First-principles data

EuZn₃ (Fm-3m, no. 225) was studied in PET-OMat-S (machine-learned potential), where its K_0 equals 48 GPa. ordered ZrW₀.₅Mo₀.₅N₂ (Cm, no. 8) ((001) biaxial strain, ε = +0.5%) was studied in DFT (PBEsol), where its calculated band-gap energy equals 0.00 eV. ordered InAl₀.₅Ga₀.₅O₃ (R3, no. 146) was studied in DFT (PBEsol), where its calculated minimum direct band gap equals 2.148 eV. Within DFT (r2SCAN), Si2GeP4 (P21/m) (+3% uniaxial strain along [001]) is found to have a longest Ge bond length in the first coordination shell of 2.361 Å and a mean transverse normal strain of -1.035 %. CaCdZn₂O₄ (Amm2, no. 38) ((010) biaxial strain, ε = +3%) was studied in vdW-DF-C09, where its electron effective mass m* equals 0.19 mₑ. Within PBE+D3(BJ), CaAgAs (P-62m) (-1.6% biaxial strain in the (0001) plane) is found to have a lowest optical phonon frequency at Γ (imaginary shown as negative) of 82.95 cm-1. Within GFN1-xTB (tight binding), Ga7AlSb2As6 (R3) is found to have an atomic volume of 22.7 Å³ per atom. ordered NiGe₀.₅Si₀.₅ (Pmn2₁, no. 31) ((010) biaxial strain, ε = +2%) was studied in PET-OMat-S (machine-learned potential), where its atomic volume equals 13.1 Å³ per atom. Within DFT (LDA), SnZnTe₂ (I4/mcm, no. 140) (remark: doubtful: it includes the strain energy of another functional's geometry) is found to have a formation enthalpy of 0.12 eV/atom. ordered Hf₀.₂₅Zr₀.₇₅N (C2/m, no. 12) was studied in LAK (remark: doubtful: it includes the strain energy of another functional's geometry), where its formation enthalpy equals -1.83 eV/atom. cubic Cs₃Sb (-2.4% uniaxial deformation along [110]) was studied in PET-OMAD-S (machine-learned potential), where its E_strain equals -1.335 meV per atom and its σ (uniaxial, tension positive) equals -0.034 GPa. A free-standing 2D crystal of BiSbI₆ (biaxially strained in plane by -0.8%) was studied in hybrid DFT (HSE06), where its EA equals 3.68 eV. Within PET-OMat-S+D3(BJ) (machine-learned potential), cubic InP (F-43m, no. 216) (+1.6% uniaxial deformation along [001]) is found to have an atomic volume of 25.7 Å³ per atom. Experiment gives unstrained InP (F-43m) a volume of 25.03 Å³/atom (diffraction). YSc₂In₃N₆ (C2/m, no. 12) ((010) plane strained biaxially by +1.5%, remaining dimensions unchanged) was studied in revTPSS, where its electron effective mass m* equals 0.19 mₑ. Si₂CGe (P3m1, no. 156) ((0001) biaxial strain, ε = +2%) was studied in DFT (LDA), where its electronic DOS in a window of about ±0.2 eV centered on the Fermi energy equals 0.136 states/eV per atom. Within DFT (r2SCAN), HfZrO4 (I41/a) (+3% biaxial strain in the (001) plane) is found to have an electron effective mass m* of 0.87 mₑ.